Computed values

| Crystal | Symmetry | Case | Method | Remark | Theoretical band gap [eV] | measured |
|---|---|---|---|---|---|---|
| pyrite-type RuTe<sub>2</sub>(001) slab | - | 6.5 Å thin film | PBE0@PBE | - | 1.62 | bulk RuTe2 (Pa-3): band gap 0.39 eV (single crystal, optical absorption) |
| rhombohedral Sc<sub>3</sub>InN<sub>4</sub> | R-3m | - | LDA | - | 0.56 | - |
| ScCuSi | - | (10-10) film, thickness ≈ 11 Å, indices referred to the ordered cell | GGA-PBEsol | - | 0.00 | - |
| WMoSeTe3 | C2/m | - | rev-vdW-DF2 | - | 0.70 | - |
| tetragonal LaC2 | I4/mmm | (110) surface, 16.8 Å film | LDA | - | 0.00 | bulk LaC2 (I4/mmm): band gap 0 eV (a metal, no gap) |
| trigonal GeSi<sub>2</sub>(11-20) slab | P3m1 | 7.8 Å layer with hydrogen surface passivation | GGA-PBEsol | - | 1.12 | - |
| GeP | C2/m | - | HSE06@PBE | - | 0.74 | band gap 0.9 eV |
| NaLi2Sc3N3Cl3 | Cm | - | HSE | - | 4.80 | - |
| ferruccite (NaBF<sub>4</sub>) | Cmcm | (001) slab, 13.7 Å thin film | HSE06@PBE | - | 10.07 | - |
| trigonal Ga<sub>2</sub>AlN<sub>3</sub>(11-20) slab | P3m1 | 7.9 Å thin film | HSE06@PBE | - | 3.01 | Ga2AlN3 (alloy, P63mc): band gap 4.09 eV (film, photoluminescence peak) |
| tetragonal GeSi<sub>5</sub> | I-4m2 | - | HSE06@PBE | - | 1.13 | - |
| 3R-MoTe<sub>2</sub> | R3m | - | LDA (VWN) | - | 0.74 | MoTe2 (2H, P63/mmc): band gap 0.88 eV (300 K, infrared measurement at ambient conditions) |
| hexagonal NaBeAs(11-20) slab | P6<sub>3</sub>/mmc | 3.8 Å thin film | HSEsol | - | 2.31 | - |
| Pt3SeS5 | R3 | sheet, 1 layer | LDA | - | 1.66 | - |
| tetragonal Pb<sub>2</sub>ZrTiO<sub>6</sub> | I4mm | - | HSE | - | 3.68 | - |
| BaCl<sub>2</sub> | - | (001) film, t ≈ 9 Å, outermost Cl atoms replaced with I | HSE | - | 5.46 | - |
| orthorhombic InAl<sub>2</sub>P<sub>3</sub>(100) slab | Cmc2<sub>1</sub> | 12.0 Å thin film | GGA-PBE | - | 1.79 | - |
| tetragonal ThSb<sub>2</sub>(100) slab | P4/nmm | 8.7 Å thin film | r2SCAN+rVV10 | - | 0.00 | - |
| rhombohedral Sn<sub>2</sub>GeSi(11-20) slab | R3m | 8.4 Å layer with hydrogen surface passivation | PBE+D3(BJ) | - | 0.80 | - |
| cubic MnV(110) slab | Pm-3m | 8.0 Å thin film | GGA-PBE | doubtful | 0.00 | - |
| AlN | Fm-3m | (001) surface, 10.1 Å film | r²SCAN | - | 3.87 | bulk AlN (wurtzite, P63mc): band gap 6.02 eV (298 K) |
| trigonal Li<sub>2</sub>FCl(11-20) slab | P3m1 | 14.2 Å thin film | r2SCAN0+D4 | - | 7.92 | - |
| AlSb(110) slab | - | 13.2 Å thin film | HSE | - | 1.29 | bulk AlSb (zincblende, F-43m): band gap 1.6 eV (0 K) |
| monoclinic LiSbSe<sub>2</sub> | Cm | - | HSE06@PBE | doubtful: the step to a band edge, which was taken from another method's bands, may not hold here | 0.37 | - |